monoclinic antimony(III) oxyfluoride in P2_1, No. 4
functional: rVV10
remark: without LO-TO splitting
top zone-centre optical mode: 615 cm⁻¹

tetragonal Cd2Hg2MgSe5 in I-4m2, No. 119, under uniaxial strain of -2.4% in the [110] direction
functional: PBEsol
remark: without LO-TO splitting
top zone-centre optical mode: 293 cm⁻¹

SiO2 in C2, -1.6% biaxial strain in the (010) plane
functional: non-SCC DFTB (tight binding)
remark: without LO-TO splitting
top zone-centre optical mode: 1185 cm⁻¹
experimental value: unstrained SiO2 (P42/mnm): highest zone-centre phonon = 966.2 cm⁻¹ (Raman)

cubic antiperovskite AuCa3N, under uniaxial strain of +2.4% in the [001] direction
functional: PET-MAD-S 1.6 (machine-learned potential)
remark: without LO-TO splitting
top zone-centre optical mode: 357 cm⁻¹